Within HSEsol, Mg3Ca (Fm-3m) (on the lattice of Mg3La) is found to have a calculated band gap of 0.0 eV.
As measured, unstrained MgAl2O4 (Fd-3m) has an electronic permittivity of 3 (square of refractive index). As measured, unstrained MgAl2O4 (spinel, Fd-3m) has a refractive index of 1.718 (isotropic). Within r2SCAN meta-GGA, MgAl2O4 (Cmcm) (+0.5% uniaxial strain along [001]) is found to have a lowest optical phonon at the zone centre (negative if imaginary) of 118.4 cm⁻¹, a mean electronic relative permittivity of 3.090 and a long-wavelength refractive index (mean over directions) of 1.758.
MnCo7 (Fm-3m) was studied in SevenNet-l3i5 (machine-learned potential), where its energy of formation equals 0.0 eV/atom.
When InSe (R3m) is measured, a = 4.002, c = 24.961 Å (gamma polytype, rhombohedral, X-ray diffraction) and the density is 5.59 g/cm³ (rhombohedral). Within r2SCAN+D3(BJ), gamma-InSe (R3m) is found to have a lattice constant a of 4.023 Å, a lattice constant c of 25.32 Å, a density of 5.441 g/cm³, a mean distance to the nearest neighbour of 2.645 Å and a shortest distance from In to another atom of 2.644 Å.
Within DFT (PBEsol), In2SSe2 (Cc) is found to have a bulk modulus of 24 GPa.
Within DFT (PBEsol), SnGe4SiN8 (R3m) is found to have a lowest optical phonon at the zone centre (negative if imaginary) of 117.8 cm⁻¹, a mean electronic relative permittivity of 6.867, a mean lattice thermal conductivity at 300 K of 26.13 W/(m K), a lattice thermal conductivity across the c axis at 300 K of 25.33 W/(m K), a lattice thermal conductivity along the c axis at 300 K of 27.73 W/(m K) and a mean lattice thermal conductivity at 300 K with a single isotope of each element of 27.27 W/(m K).
SrSn2 (P-3m1) was studied in DFT (PBEsol) (remark: doubtful), where its phonon-limited resistivity at 300 K equals 63 μΩ cm.
ZrPdSn (P63mc) was studied in HSE06 hybrid DFT, where its density of states within about 0.2 eV of the Fermi level equals 0.194 states/eV per atom.
lead(IV) sulfide (I4/mcm) (+1.2% strain applied along the [100] axis) was studied in HSE06 hybrid DFT, where its volume equals 24 Å³/atom.
Within r2SCAN meta-GGA, Ca2AuP (R3m) is found to have a density of 4.741 g/cm³, a mean distance to the nearest neighbour of 2.913 Å, a lattice constant a of 4.211 Å, a lattice constant c of 21.08 Å and a mean distance from the Ca site to its 6 nearest neighbours of 3.010 Å.
RuCuAl2 (Fm-3m) was studied in PET-OMAD-S (machine-learned potential), where its shear modulus (Hill average) equals 34.71 GPa, its Young's modulus (Hill average) equals 97.24 GPa, its elastic constant C11 equals 166.8 GPa, its elastic constant C12 equals 161.3 GPa, its elastic constant C44 equals 102.9 GPa and its Poisson's ratio (Hill average) equals 0.401.
Within MS2, YPt6B2 (P6/mmm) (remark: doubtful: it includes the strain energy of another functional's geometry) is found to have an energy of formation of -0.6 eV/atom.